## CsCl-type CsI (Pm-3m, no. 221)
r²SCAN0 results
zone-centre transverse optical phonon frequency: 56.2 cm^-1
observed: zone-centre TO phonon = 61.85 cm⁻¹ (300 K)

## B2 RhAl (Pm-3m, no. 221)
DFT-HSE06 results
lattice constant a: 2.968 Å
observed: a = 2.98 Å (CsCl type)

## orthorhombic TlTaS3 (Pnma, no. 62), on the r2SCAN structure
DFT-HSE06 results
theoretical E_gap: 1.09 eV
observed: band gap = 0.78 eV (chain structure of edge-sharing double octahedra, powder, optical measurement)

## Hf2Au (I4/mmm)
DFT-PBE results
atomic volume: 20.6 Å³/atom
observed: volume = 20.19 Å³/atom (diffraction)

## orthorhombic CsPbI2Br (Pnma, no. 62), on the r2SCAN+rVV10 structure
DD-RSH-CAM with spin-orbit coupling results
theoretical minimum direct band gap: 1.92 eV

## inverse spinel NiFe2O4 (Imma, no. 74)
HSEsol results
theoretical E_gap: 2.44 eV

## hexagonal YSi2 (P6/mmm, no. 191)
HSE06+D3 results
formation energy: -0.66 eV atom⁻¹

## tetragonal CsPb2Br5 (I4/mcm)
revPBE results
isotropic shear modulus: 3.47 GPa
aggregate Young's modulus: 8.88 GPa
ν_iso: 0.281
elastic stiffness c11: 11.9 GPa
elastic stiffness c12: 9.9 GPa
elastic stiffness c13: 2.5 GPa

## wüstite (FeO)
PBE+U results
remark: in its own antiferromagnetic order
magnetic moment per atom: 0.00 μB/atom

## hexagonal La2O2S
PBE0 results
atomic volume: 19.7 Å³/atom
observed: volume = 19.70 Å³/atom (diffraction)

## CeSi (Pnma)
BLYP results
magnetic moment per atom: 0.48 μB/atom
observed: saturation moment per atom = 0.875 μB (orthorhombic FeB-type, single crystal)

## monoclinic Sb2O5 (C2/c, no. 15)
r²SCAN+D3 results
atomic volume: 11.4 Å³/atom
observed: volume = 11.37 Å³/atom (diffraction)